Calculated properties

| Crystal | Space group | Case | Theory | Remark | Calculated band gap [eV] | observed |
|---|---|---|---|---|---|---|
| Ba2OSe | P4/nmm | - | HSE06+D3 | - | 2.98 | - |
| tetradymite (Bi2Te2S) | - | - | r²SCAN+D4 | - | 0.68 | band gap 0.22 eV (polycrystal, from the Seebeck coefficient against temperature) |
| LaPt2Al2 | I4/mmm | - | DFT-r2SCAN | - | 0.00 | - |
| KBeCl3 | R3m | - | DFT-HSE06 | - | 6.23 | - |
| NaMg2Se2Cl | Pmc21 | spin polarization neglected | DFT-r2SCAN | - | 3.31 | - |
| K2ZrMoO6 | Fm-3m | - | DFT-r2SCAN | - | 1.74 | - |
| TbOI | P4/nmm | - | DFT-HSE06 | 4f levels left out | 4.50 | - |
| Na2AgSb | R3m | - | r²SCAN+rVV10 | - | 0.09 | - |
| CsGaSbBr7 | P21/m | - | G0W0 with spin-orbit coupling | - | 4.44 | - |
| AgBrCl | P-1 | - | DFT (LDA) | - | 0.00 | - |
| MgH2 | Pa-3 | - | DFT-r2SCAN | - | 3.21 | - |
| sulvanite-type copper niobium sulfide | - | - | DFT-HSE06 | - | 2.68 | - |
| Bi2ThO5 | C2/m | - | DFT-HSE06 | - | 2.99 | - |
| Nb2SbO7F | Cmmm | - | r²SCAN+rVV10 | - | 2.22 | - |
| Pt5HgAs | P4/mmm | - | r²SCAN+rVV10 | - | 0.00 | - |
| LiSbP2Se6 | P-31c | - | G0W0 with spin-orbit coupling | - | 2.00 | - |
| MgH3SCl3 | Pm | - | DFT-HSE06 | - | 5.27 | - |
| α-cesium orthomolybdate | Pnma | - | DFT-HSE06 | - | 6.17 | - |
| CaMg2GaN3 | Cm | - | DFT-HSE06 | - | 2.41 | - |
| UTc2Si | Fm-3m | - | DFT-r2SCAN | - | 0.00 | - |
| cubic trilithium antimonide | - | start: r²SCAN | GW (G₀W₀@r²SCAN) | - | 1.64 | band gap 1.25 eV (β) |
| SrLa3SbSe3 | Pm-3m | - | r²SCAN+rVV10 | - | 0.00 | - |
| NaAuSe | Pnma | - | DFT-HSE06 | - | 2.41 | - |
| Nb3Be2B2 | Immm | - | DFT-r2SCAN | - | 0.00 | - |
| CsBSe2 | C2/c | - | DD-r²SCANH with spin-orbit coupling | - | 4.19 | - |
| orthorhombic caesium lead chloride | Pnma | - | DFT-HSE06 | - | 3.13 | - |
| SrHBr | P4/nmm | - | DFT-HSE06 | - | 4.79 | - |
| MgSiO2(OH)2 | P21/c | - | r²SCAN+rVV10 | - | 6.18 | - |
| InBr (indium monobromide) | Fm-3m | - | optB86b-vdW | - | 1.12 | InBr (Cmcm): band gap 2.13 eV (single crystal, 2 K, wavelength-modulated absorption) |
| OsGa2Ge | P42/mnm | - | DFT-r2SCAN | - | 0.00 | - |
| KNbSiO5 | Cm | - | DFT-HSE06 | - | 4.06 | - |
| HgCd(CO3)2 | P2 | - | DFT-r2SCAN | - | 2.06 | - |